Calculated properties

Calculations on C4 Ta1 Zr5 in P3m1 (at 3 GPa) with GGA-PBE yield a density of states within about 0.2 eV of the Fermi energy of 0.523 states/eV per atom. Calculations on Cl1 Cu1 Mg1 P1 in Pmm2 (+1.5% uniaxial strain along [100]) with LAK yield a density of states within about 0.2 eV of the Fermi energy of 0.233 states/eV per atom and an average electron speed at the Fermi level of 4.821 10⁵ m/s. With HSE06@PBE, we obtain for K1 La1 Te2 in R-3m (+1% uniaxial strain along [1-100]) a calculated lowest direct bandgap of 2.898 eV. In the lab, InN (wurtzite, P63mc) shows a density of 6.88 g/cm³ (300 K). Calculations on rock-salt InN in Fm-3m with GGA-PBE yield a unit-cell parameter a of 4.699 Å, a calculated density of 8.246 g cm⁻³ and a mean distance to the closest neighbouring atom of 2.350 Å. In the lab, BN (hexagonal, P63/mmc) shows a highest zone-centre phonon of 1370 cm⁻¹ (Lorentz oscillator parameters from literature infrared data). Calculations on boron nitride in P-6m2 with optB88-vdW (remark: without LO-TO splitting) yield a highest optical phonon frequency at Γ of 1339 1/cm. In experiments on AlTaO4 (alumotantite, Pbcn), the density is 7.47 g/cm³. With GGA-PBEsol, we obtain for aluminum tantalate in I4_1/amd a unit-cell parameter a of 6.398 Å, a lattice constant c of 6.199 Å, a calculated density of 7.118 g cm⁻³ and a mean distance to the closest neighbouring atom of 1.779 Å. Calculations on SiSn in Cm with GGA-PBEsol yield a shortest Si nearest-neighbour distance of 2.357 Å and a d_max from Si to its first coordination shell of 2.694 Å. Calculations on C3 Ta1 V2 in P-6m2 with SevenNet-l3i5 (machine-learned potential) yield a VRH shear modulus G of 57.99 GPa, a Young's modulus (Voigt–Reuss–Hill average) of 160.1 GPa, a stiffness matrix element C11 of 317.7 GPa, a stiffness matrix element C12 of 291.8 GPa, a stiffness matrix element C13 of 50.00 GPa and a stiffness matrix element C33 of 584.3 GPa. Calculations on O6 Ru1 Sn1 Sr2 in P4/mmm with LDA yield a calculated band gap Eg of 0.00 eV. Calculations on ordered InGa0.5Al0.5O3 in Cm with PBE0@PBE yield a calculated band gap Eg of 3.70 eV. Calculations on Ga1 Si1 in F-43m with GGA-PBEsol yield a density of states within about 0.2 eV of the Fermi energy of 0.576 states/eV per atom, an average electron speed at the Fermi level of 7.724 10⁵ m/s, a stiffness matrix element C11 of 61.17 GPa, a stiffness matrix element C12 of 66.54 GPa and a stiffness matrix element C44 of -1.25 GPa. With GGA-PBE, we obtain for Y2Mn5Co12 in R-3m a magnetization M of 0.91 Bohr magnetons per atom.